Computed values

monoclinic manganese bromide in C2/m, #12 by r2SCAN+rVV10 → bulk modulus 22 GPa [measured: MnBr2 (P-3m1): bulk modulus = 18.7 GPa]
rhombohedral TiSn₂S₃Se₃ in R3, #146, uniaxial strain ε = +1% along [112̄0] by PET-OMat-S+D3(BJ) (machine-learned potential) → volume 23.0 Å³ per atom
rhombohedral NdHI₂ in R3m, #160 by MACE-MPA-0+D3(BJ) (machine-learned potential) (remark: not the ground state) → elastic constant C44 5.24 GPa, Poisson's ratio (Hill average) 0.212
PbRhO3 in P63/mmc by PBEsol (remark: doubtful: two programs disagree under PBEsol) → formation energy -0.85 eV per atom
Bi4Ga4Se8TeS3 in Pm by r2SCAN+D3(BJ) (remark: doubtful: it includes the strain energy of another functional's geometry) → formation energy -0.49 eV per atom
tetragonal Tl₂TeCl₄Br₂ in I4/mmm, #139 by vdW-DF-cx → calculated band gap 1.89 eV
UGe2 in Cmmm, +1.5% biaxial strain in the (100) plane by PBEsol → lattice constant a 3.992 Å, lattice constant b 13.83 Å, lattice constant c 4.240 Å, density 10.88 g/cm³, mean distance to the nearest neighbour 2.837 Å, shortest distance from U to its first shell of neighbours 2.865 Å [measured: UGe2 (Cmmm): a = 3.997, b = 15.039, c = 4.087 Å (on the paper's own axes)]
monoclinic PbCd₃S₄ in Pm, #6, biaxial ε∥ = +2.25%, (001) plane by HSE06 → mean electron effective mass 0.30 electron masses
monoclinic PdWS₂Se₂ in C2/m, #12 by r2SCAN+rVV10 → mean distance from the Pd site to its 6 nearest neighbours 2.514 Å
NbMo3Se3Te5 in P3m1 by optB88-vdW (remark: doubtful: it includes the strain energy of another functional's geometry) → formation energy -0.37 eV per atom
Hf2CrZn in P4/mmm by PBEsol → elastic Debye temperature 269.3 K
tetragonal SrMnSn in P4/nmm, #129, under 2 GPa by HSE06 → calculated band gap 0.20 eV
KLi2LaCl6 in R3 by r2SCAN → calculated band gap 4.90 eV
CuTe in P4/nmm by r2SCAN+rVV10 → volume 22.7 Å³ per atom [measured: CuTe (Pmmn): volume = 22.45 Å³/atom (diffraction)]
Ru2Al3 in I4/mmm by PBEsol → volume 13.5 Å³ per atom
cubic ScAgIn₂ in Fm3̄m, #225 by PBEsol → volume 20.5 Å³ per atom